{"formula": "HfRhGe", "sg": "P-62m", "case": "-1% biaxial strain in the (0001) plane", "measured": "unstrained HfRhGe (P-62m): a = 6.591, c = 3.882 Å (X-ray powder diffraction)", "xc": "r2SCAN meta-GGA", "lattice parameter a [Å]": 6.503, "lattice constant c [Å]": 3.957, "ρ [g/cm3]": 12.17, "mean nearest-neighbour distance [Å]": 2.591, "shortest center-to-vertex distance in the Rh coordination polyhedron [Å]": 2.494, "longest Rh bond length in the first coordination shell [Å]": 3.125}
{"formula": "CdHgS2 (cadmium mercury sulfide)", "sg": "P-4m2", "case": "+2% uniaxial deformation along [110]", "xc": "DFT (PBEsol)", "lattice parameter a [Å]": 4.174, "lattice constant c [Å]": 5.793, "ρ [g/cm3]": 6.207, "mean nearest-neighbour distance [Å]": 2.535, "shortest center-to-vertex distance in the Cd coordination polyhedron [Å]": 2.530, "longest Cd bond length in the first coordination shell [Å]": 2.530}
{"formula": "LiZnB2 (lithium zinc boride)", "sg": "P-6m2", "xc": "DFT (PBE)", "lattice parameter a [Å]": 3.872, "lattice constant c [Å]": 3.216, "ρ [g/cm3]": 3.735, "mean nearest-neighbour distance [Å]": 1.922, "shortest center-to-vertex distance in the Zn coordination polyhedron [Å]": 2.236, "longest Zn bond length in the first coordination shell [Å]": 2.236}
{"formula": "fluorite-type terbium dihydride", "measured": "a = 5.246 Å (cubic), density 7.4 g/cm³ (fluorite)", "xc": "DFT (PBEsol)", "remark": "not the ground state", "lattice parameter a [Å]": 5.180, "ρ [g/cm3]": 7.692, "mean nearest-neighbour distance [Å]": 2.243, "shortest center-to-vertex distance in the Tb coordination polyhedron [Å]": 2.243, "longest Tb bond length in the first coordination shell [Å]": 2.243}
{"formula": "Si2GeSn", "sg": "P3m1", "case": "+1.6% isotropic strain within the (11-20) plane", "xc": "r2SCAN meta-GGA", "lattice parameter a [Å]": 4.072, "lattice constant c [Å]": 13.77, "ρ [g/cm3]": 4.216, "mean nearest-neighbour distance [Å]": 2.486, "shortest center-to-vertex distance in the Sn coordination polyhedron [Å]": 2.603, "longest Sn bond length in the first coordination shell [Å]": 2.726}
{"formula": "Co-Pt-Ni compound Co3Pt2Ni2", "sg": "I4/mmm", "xc": "DFT (PBE)", "lattice parameter a [Å]": 2.653, "lattice constant c [Å]": 24.69, "ρ [g/cm3]": 13.08, "mean nearest-neighbour distance [Å]": 2.525}
{"formula": "Li4FeF7 (lithium iron fluoride)", "sg": "F-43m", "xc": "PBE+U", "lattice parameter a [Å]": 8.390}
{"formula": "MgZn2S3 (magnesium zinc sulfide)", "sg": "P3m1", "case": "+2% isotropic strain within the (0001) plane", "xc": "DFT-LDA", "lattice parameter a [Å]": 3.876, "lattice constant c [Å]": 9.242, "ρ [g/cm3]": 3.469, "mean nearest-neighbour distance [Å]": 2.319, "shortest center-to-vertex distance in the Zn coordination polyhedron [Å]": 2.294, "longest Zn bond length in the first coordination shell [Å]": 2.343}
{"formula": "Ga2In2Se3Te", "sg": "P3m1", "case": "-2.4% isotropic strain within the (0001) plane", "xc": "r2SCAN+D3(BJ)", "lattice parameter a [Å]": 3.872, "lattice constant c [Å]": 16.99, "ρ [g/cm3]": 5.522, "mean nearest-neighbour distance [Å]": 2.579, "shortest center-to-vertex distance in the Se coordination polyhedron [Å]": 2.499, "longest Se bond length in the first coordination shell [Å]": 2.611}
{"formula": "Si2GeO6", "sg": "C222", "case": "under an applied pressure of 10 GPa", "xc": "r2SCAN meta-GGA", "lattice parameter a [Å]": 5.012, "b-axis length [Å]": 8.572, "lattice constant c [Å]": 5.632, "ρ [g/cm3]": 3.085, "mean nearest-neighbour distance [Å]": 1.599, "shortest center-to-vertex distance in the Si coordination polyhedron [Å]": 1.581}
{"formula": "Cd2SSe", "sg": "P3m1", "case": "-0.5% isotropic strain within the (0001) plane", "xc": "DFT (PBEsol)", "lattice parameter a [Å]": 4.194, "lattice constant c [Å]": 20.76, "ρ [g/cm3]": 5.292, "mean nearest-neighbour distance [Å]": 2.563, "shortest center-to-vertex distance in the Cd coordination polyhedron [Å]": 2.522, "longest Cd bond length in the first coordination shell [Å]": 2.636}
{"formula": "MnTe (manganese(II) telluride)", "sg": "P6_3/mmc", "case": "under an applied pressure of 4 GPa", "measured": "MnTe (NiAs type (B8), P63/mmc) at ambient pressure: a = 4.13, c = 6.71 Å; MnTe (hexagonal, P63/mmc) at ambient pressure: density 6 g/cm³ (298 K)", "xc": "DFT (PBEsol)", "lattice parameter a [Å]": 3.838, "lattice constant c [Å]": 5.970, "ρ [g/cm3]": 7.962, "mean nearest-neighbour distance [Å]": 2.671, "shortest center-to-vertex distance in the Mn coordination polyhedron [Å]": 2.671, "longest Mn bond length in the first coordination shell [Å]": 2.985}
{"formula": "tetragonal strontium hafnate", "sg": "I4/mcm", "measured": "SrHfO3 (perovskite): density 7.74 g/cm³ (from unit-cell volume)", "xc": "DFT (PBE)", "lattice parameter a [Å]": 5.796, "lattice constant c [Å]": 8.362, "ρ [g/cm3]": 7.428, "mean nearest-neighbour distance [Å]": 2.202, "minimum Hf–neighbor distance d_min [Å]": 2.090}
{"formula": "Ti-Mo-Co compound Ti3Mo3Co7", "sg": "R3m", "case": "-0.75% isotropic strain within the (11-20) plane", "xc": "r2SCAN meta-GGA", "lattice parameter a [Å]": 4.682, "lattice constant c [Å]": 25.21, "ρ [g/cm3]": 8.727, "mean nearest-neighbour distance [Å]": 2.450, "shortest center-to-vertex distance in the Ti coordination polyhedron [Å]": 2.542, "longest Ti bond length in the first coordination shell [Å]": 2.871}
{"formula": "Ba2TaIrO6 (barium tantalum iridium oxide)", "sg": "P4/mmm", "case": "+1.5% isotropic strain within the (001) plane", "xc": "r2SCAN meta-GGA", "lattice parameter a [Å]": 4.170, "lattice constant c [Å]": 7.981, "ρ [g/cm3]": 8.898, "mean nearest-neighbour distance [Å]": 2.173, "shortest center-to-vertex distance in the Ta coordination polyhedron [Å]": 1.934, "longest Ta bond length in the first coordination shell [Å]": 2.085}
{"formula": "TaNbC2 (tantalum niobium carbide)", "sg": "R-3m", "case": "under an applied pressure of 1.5 GPa", "xc": "DFT (PBEsol)", "lattice parameter a [Å]": 3.139, "lattice constant c [Å]": 15.38, "ρ [g/cm3]": 11.31, "mean nearest-neighbour distance [Å]": 2.214, "shortest center-to-vertex distance in the Ta coordination polyhedron [Å]": 2.209, "longest Ta bond length in the first coordination shell [Å]": 2.209}
{"formula": "titania (anatase)", "case": "under an applied pressure of 4 GPa", "measured": "TiO2 (anatase, I41/amd) at ambient pressure: a = 3.793, c = 9.512 Å, density 3830 kg/m³", "xc": "DFT (PBE)", "lattice parameter a [Å]": 3.789, "lattice constant c [Å]": 9.562, "ρ [g/cm3]": 3.864, "mean nearest-neighbour distance [Å]": 1.936, "shortest center-to-vertex distance in the O coordination polyhedron [Å]": 1.936, "longest O bond length in the first coordination shell [Å]": 1.992}
{"formula": "WVO4", "sg": "Immm", "xc": "DFT (PBEsol)", "lattice parameter a [Å]": 5.605, "b-axis length [Å]": 6.572, "lattice constant c [Å]": 6.753, "ρ [g/cm3]": 7.978, "mean nearest-neighbour distance [Å]": 1.935}
{"formula": "KCuZrS3 (potassium copper zirconium sulfide)", "sg": "Cmcm", "case": "-1% isotropic strain within the (100) plane", "measured": "KCuZrS3 (Cmcm): a = 3.73, b = 13.915, c = 9.754 Å (single crystal, 113 K, single-crystal X-ray diffraction, on the paper's own axes)", "xc": "DFT (PBE)", "lattice parameter a [Å]": 3.776, "b-axis length [Å]": 14.20, "lattice constant c [Å]": 9.728, "ρ [g/cm3]": 3.693, "mean nearest-neighbour distance [Å]": 2.497, "shortest center-to-vertex distance in the S coordination polyhedron [Å]": 2.285}
{"formula": "Mg-La-Mn compound Mg17La2Mn4", "sg": "Cm", "xc": "DFT (PBE)", "lattice parameter a [Å]": 10.14, "b-axis length [Å]": 14.49, "lattice constant c [Å]": 8.641, "lattice parameter β (conventional cell) [deg]": 125.1}
{"formula": "Ta2NbVO10 (tantalum niobium vanadium oxide)", "sg": "Pm", "case": "under an applied pressure of 3 GPa", "xc": "r2SCAN meta-GGA", "lattice parameter a [Å]": 3.894, "b-axis length [Å]": 3.761, "lattice constant c [Å]": 12.65, "ρ [g/cm3]": 5.966, "mean nearest-neighbour distance [Å]": 1.832, "shortest center-to-vertex distance in the O coordination polyhedron [Å]": 1.602}
{"formula": "Co-Pd compound Co3Pd", "sg": "Imm2", "case": "NM calculation", "xc": "DFT (PBEsol)", "lattice parameter a [Å]": 2.537, "b-axis length [Å]": 8.135, "lattice constant c [Å]": 4.326, "ρ [g/cm3]": 10.53, "mean nearest-neighbour distance [Å]": 2.452}
{"formula": "Co3Ni2Si10", "sg": "Immm", "xc": "DFT (PBEsol)", "lattice parameter a [Å]": 3.764, "b-axis length [Å]": 5.333, "lattice constant c [Å]": 18.84, "ρ [g/cm3]": 5.049, "mean nearest-neighbour distance [Å]": 2.295, "shortest center-to-vertex distance in the Co coordination polyhedron [Å]": 2.288}
{"formula": "HgIn2Se4", "sg": "I-4", "case": "-1.5% biaxial strain in the (001) plane", "measured": "unstrained HgIn2Se4 (defect chalcopyrite, I-4): density 6.3 g/cm³; unstrained HgIn2Se4 (tetragonal, I-4): a = 5.77 Å", "xc": "DFT (PBE)", "lattice parameter a [Å]": 5.928, "lattice constant c [Å]": 11.99, "ρ [g/cm3]": 5.881, "mean nearest-neighbour distance [Å]": 2.648, "shortest center-to-vertex distance in the In coordination polyhedron [Å]": 2.636, "longest In bond length in the first coordination shell [Å]": 2.644}
{"formula": "Sr3PdMnO6 (strontium palladium manganese oxide)", "sg": "R-3c", "xc": "PBE+U", "lattice parameter a [Å]": 9.740, "lattice constant c [Å]": 11.35}
{"formula": "SnGe3Se4", "sg": "Pm", "case": "+1.5% uniaxial deformation along [010]", "xc": "rev-vdW-DF2", "lattice parameter a [Å]": 4.358, "b-axis length [Å]": 4.023, "lattice constant c [Å]": 11.23, "ρ [g/cm3]": 5.504, "mean nearest-neighbour distance [Å]": 2.613, "shortest center-to-vertex distance in the Ge coordination polyhedron [Å]": 2.558}
{"formula": "SnI4", "sg": "P-43m", "measured": "SnI4 (cubic, Pa-3): density 4.47 g/cm³ (293 K)", "xc": "r2SCAN+D3(BJ)", "lattice parameter a [Å]": 6.150, "ρ [g/cm3]": 4.472, "mean nearest-neighbour distance [Å]": 2.685}
{"formula": "Pd-Cu-Ni-Sn compound PdCuNiSn", "sg": "F-43m", "case": "under an applied pressure of 5 GPa", "xc": "DFT (PBEsol)", "lattice parameter a [Å]": 6.040, "ρ [g/cm3]": 10.47, "mean nearest-neighbour distance [Å]": 2.615}
{"formula": "CdBa2GeO5", "sg": "Pmm2", "case": "under an applied pressure of 6 GPa", "xc": "r2SCAN meta-GGA", "lattice parameter a [Å]": 4.034, "b-axis length [Å]": 8.238, "lattice constant c [Å]": 4.283, "ρ [g/cm3]": 6.298, "mean nearest-neighbour distance [Å]": 2.081, "shortest center-to-vertex distance in the O coordination polyhedron [Å]": 1.728}
{"formula": "YScGaN3 (yttrium scandium gallium nitride)", "sg": "Imm2", "case": "under an applied pressure of 5 GPa", "xc": "DFT (PBEsol)", "lattice parameter a [Å]": 3.172, "b-axis length [Å]": 4.619, "lattice constant c [Å]": 9.416, "ρ [g/cm3]": 5.912, "mean nearest-neighbour distance [Å]": 2.178, "shortest center-to-vertex distance in the Sc coordination polyhedron [Å]": 2.165}
{"formula": "TaVO5", "sg": "I4mm", "xc": "DFT (PBE)", "lattice parameter a [Å]": 5.137, "lattice constant c [Å]": 9.215, "ρ [g/cm3]": 4.259, "mean nearest-neighbour distance [Å]": 1.814}
{"formula": "Co6PtNi", "sg": "P-6m2", "case": "-1% uniaxial strain along [11-20]", "xc": "DFT (PBEsol)", "lattice parameter a [Å]": 5.032, "lattice constant c [Å]": 4.039, "ρ [g/cm3]": 11.47, "mean nearest-neighbour distance [Å]": 2.442, "shortest center-to-vertex distance in the Ni coordination polyhedron [Å]": 2.488, "longest Ni bond length in the first coordination shell [Å]": 2.517}